Computed values

Task: estimate the r2SCAN+rVV10 result for BiSeI in P2/m.
Answer: calculated band gap 0.8 eV
Measurements on BiSeI (Pnma) find a band gap of 1.29 eV (powder, diffuse reflectance).

Task: estimate the PBEsol result for potassium mercury carbide (K₄HgC₁₆) in P3̄m1.
Answer: formation enthalpy 0.0 eV atom⁻¹

Task: estimate the a calculation of effective masses (r2SCAN on HSE06's structure, without spin-orbit coupling) result for potassium copper oxide (KCuO) in Cmcm (remark: or more).
Answer: effective hole mass mh* along the direction of largest mass 50 mₑ

Q: What does r2SCAN give for the Hf-Be compound HfBe₂ in P6/mmm?
A: The width of the energy window where the principal components of Re ε differ in sign is 0.00 eV, the CIE 1976 a,b chroma is 19, the lightness L* is 79, the a* (CIE 1976 L*a*b*) is 0.00, the b* is 19 and the minimum ħω_p over polarizations is 5.11 eV.

Task: estimate the r2SCAN+rVV10 result for sodium bismuth selenide (NaBiSe₂) in R3̄m.
Answer: calculated band gap 1.5 eV

Task: estimate the r2SCAN+rVV10 result for lithium beryllium fluoride (LiBe₂F₅) in C2.
Answer: crystal density 2.39 g/cm3 and atomization energy per atom 5.11 eV atom⁻¹

Task: estimate the r2SCAN+rVV10 result for Bi2Sn2Se5 in C2/m.
Answer: formation enthalpy -0.4 eV atom⁻¹

Task: estimate the r2SCAN+D4 result for YSeF in Pmmn.
Answer: net magnetization 0.0 Bohr magnetons per atom

Q: What does r2SCAN give for cesium thorium oxide (Cs₂ThO₃) in Cmc2₁?
A: The formation enthalpy is -2.6 eV atom⁻¹.

Q: What does r2SCAN give for NaMgF3 in R3c?
A: The hydrostatic piezoelectric strain constant is 5.9 pC/N, the minimum principal strain per unit electric field along the polar axis is -5.1 pC/N, the max. piezoelectric shear coefficient d_shear is 16.4 pC/N and the k²_max (thickness-shear mode) is 10.6 %.

Task: estimate the r2SCAN result for the Ti-Nb-Mo compound Ti₂NbMo₂ in I4/mmm.
Answer: formation enthalpy 0.0 eV atom⁻¹

Task: estimate the r2SCAN result for yttrium rhodium boride (YRh₃B₂) in P6/mmm.
Answer: V/N 13 Å³/atom

Q: What does r2SCAN+rVV10 give for cesium copper selenide (Cs₃Cu₄Se₄) in Pm?
A: The net magnetization is 0.0 Bohr magnetons per atom.

Q: What does r2SCAN+rVV10 give for Zr₂P₃S in P4mm (wavelength: 633, thickness: 10)?
A: The b* is 4, the CIE 1976 a,b chroma is 4, the α_sol (flat surface) is 47 %, the daylight transmittance at a film thickness of 10 nm is 20 %, the width of the energy window where the principal components of Re ε differ in sign is 0.60 eV and the reflectance difference between polarizations at 633 nm is 9 points.

Q: What does the Bethe-Salpeter equation (on r2SCAN's bands) give for TlAg2RhF6 in R3?
A: The BSE-calculated electron–hole binding energy of the lowest-lying spin-singlet exciton is 2.258 eV, the splitting between the lowest singlet and the lowest bright exciton is 1884 meV and the exciton singlet–triplet splitting is 546.5 meV.

Q: What does r2SCAN+rVV10 give for Cs₂SeBr₆ in Fm3̄m?
A: The V/N is 34 Å³/atom.